{"formula": "antifluorite Mg₂Si", "xc": "PBEsol", "lattice constant a [Å]": 6.325, "density [g/cm³]": 2.013, "mean distance to the nearest neighbour [Å]": 2.739, "lab value": "a = 6.39 Å (fluorite, X-ray powder diffraction), density 1.99 g/cm³ (antifluorite)"}
{"formula": "zinc blende SiGe", "case": "at a pressure of 2 GPa", "xc": "PBEsol", "lattice constant a [Å]": 5.514, "density [g/cm³]": 3.990, "mean distance to the nearest neighbour [Å]": 2.388, "shortest distance from Si to its first shell of neighbours [Å]": 2.388, "longest distance from Si to its first shell of neighbours [Å]": 2.388, "change in volume [%]": -2.292}
{"formula": "Mg₃ZnO₄", "sg": "I4/mmm", "case": "+3.6% equibiaxial strain in (001)", "xc": "PBEsol", "lattice constant a [Å]": 4.378, "lattice constant c [Å]": 8.251, "density [g/cm³]": 4.248, "mean distance to the nearest neighbour [Å]": 2.059, "shortest distance from O to its first shell of neighbours [Å]": 2.047, "longest distance from O to its first shell of neighbours [Å]": 2.189}
{"formula": "half-Heusler HfNiSn", "sg": "F-43m", "xc": "PBEsol", "lattice constant a [Å]": 6.034, "density [g/cm³]": 10.76, "mean distance to the nearest neighbour [Å]": 2.613, "mean distance from Sn to its 4 nearest neighbours [Å]": 2.613, "lab value": "a = 6.084 Å (diffraction), density 10.5 g/cm³ (AgAsMg type, powder, X-ray density)"}
{"formula": "ScInAlN3", "sg": "P3m1", "case": "+2% uniaxial strain along [0001]", "xc": "PBEsol", "lattice constant a [Å]": 3.108, "lattice constant c [Å]": 7.753, "density [g/cm³]": 5.856, "mean distance to the nearest neighbour [Å]": 2.177, "shortest distance from In to its first shell of neighbours [Å]": 2.282, "longest distance from In to its first shell of neighbours [Å]": 2.317}
{"formula": "Föppl-structure LiO", "xc": "PBEsol", "lattice constant a [Å]": 3.123, "lattice constant c [Å]": 7.571, "density [g/cm³]": 2.382, "mean distance to the nearest neighbour [Å]": 1.787, "shortest distance from Li to its first shell of neighbours [Å]": 1.959, "longest distance from Li to its first shell of neighbours [Å]": 2.127, "lab value": "a = 3.183, c = 7.726 Å (diffraction), density 2.31 g/cm³ (hexagonal, 298 K)"}
{"formula": "B2AsSb", "sg": "P-4m2", "xc": "PBEsol", "lattice constant a [Å]": 3.531, "lattice constant c [Å]": 5.017, "density [g/cm³]": 5.794, "mean distance to the nearest neighbour [Å]": 2.138, "shortest distance from B to its first shell of neighbours [Å]": 2.108, "longest distance from B to its first shell of neighbours [Å]": 2.227}
{"formula": "MoVC₂", "sg": "R3̄m", "xc": "r2SCAN", "lattice constant a [Å]": 3.008, "lattice constant c [Å]": 14.81, "density [g/cm³]": 7.337, "mean distance to the nearest neighbour [Å]": 2.113}
{"formula": "GeSiC₂", "sg": "R3m", "case": "+3% equibiaxial strain in (0001)", "xc": "PBEsol", "lattice constant a [Å]": 3.242, "lattice constant c [Å]": 16.07, "density [g/cm³]": 4.250, "mean distance to the nearest neighbour [Å]": 1.789, "shortest distance from Si to its first shell of neighbours [Å]": 1.976, "longest distance from Si to its first shell of neighbours [Å]": 1.976}
{"formula": "stishovite (SiO2)", "sg": "P42/mnm", "xc": "PBEsol", "lattice constant a [Å]": 4.194, "lattice constant c [Å]": 2.683, "density [g/cm³]": 4.228, "mean distance to the nearest neighbour [Å]": 1.768, "shortest distance from Si to another atom [Å]": 1.768, "lab value": "a = 4.179, c = 2.665 Å (diffraction), density 4.287 g/cm³ (stishovite, calculated from cell)"}
{"formula": "rock salt NbC", "xc": "PBEsol", "lattice constant a [Å]": 4.450, "density [g/cm³]": 7.909, "mean distance to the nearest neighbour [Å]": 2.225, "shortest distance from Nb to its first shell of neighbours [Å]": 2.225, "longest distance from Nb to its first shell of neighbours [Å]": 2.225, "lab value": "a = 4.461 Å (γ, fcc (rock-salt)), density 7.78 g/cm³ (B1 (rock salt))"}
{"formula": "Ti₂Cd", "sg": "I4/mmm", "xc": "PBEsol", "lattice constant a [Å]": 2.817, "lattice constant c [Å]": 13.32, "density [g/cm³]": 6.541, "mean distance to the nearest neighbour [Å]": 2.799, "shortest distance from Ti to its first shell of neighbours [Å]": 2.790, "longest distance from Ti to its first shell of neighbours [Å]": 3.083, "lab value": "a = 2.865, c = 13.42 Å (powder, X-ray diffraction)"}
{"formula": "Ir", "case": "at a pressure of 7.5 GPa", "xc": "PBEsol", "lattice constant a [Å]": 3.807, "density [g/cm³]": 23.15, "mean distance to the nearest neighbour [Å]": 2.692, "shortest distance from Ir to its first shell of neighbours [Å]": 2.692, "longest distance from Ir to its first shell of neighbours [Å]": 2.692, "change in volume [%]": -1.831, "lab value": "Ir (Fm-3m) at ambient pressure: a = 3.84 Å, density 22.6 g/cm³ (300 K)"}
{"formula": "cristobalite-type BPO4", "sg": "I-4", "xc": "r2SCAN", "lattice constant a [Å]": 4.355, "lattice constant c [Å]": 6.661, "density [g/cm³]": 2.781, "mean distance to the nearest neighbour [Å]": 1.474, "shortest distance from O to its first shell of neighbours [Å]": 1.464, "lab value": "a = 4.34, c = 6.65 Å (tetragonal, grown by chemical transport), density 2.802 g/cm³ (high-cristobalite type, X-ray density)"}
{"formula": "L10 NiCu", "xc": "PBEsol", "lattice constant a [Å]": 2.465, "lattice constant c [Å]": 3.545, "density [g/cm³]": 9.420, "mean distance to the nearest neighbour [Å]": 2.465}
{"formula": "KZnAs", "sg": "P6̄m2", "xc": "PBEsol", "lattice constant a [Å]": 4.187, "lattice constant c [Å]": 5.141, "density [g/cm³]": 3.816, "mean distance to the nearest neighbour [Å]": 2.788}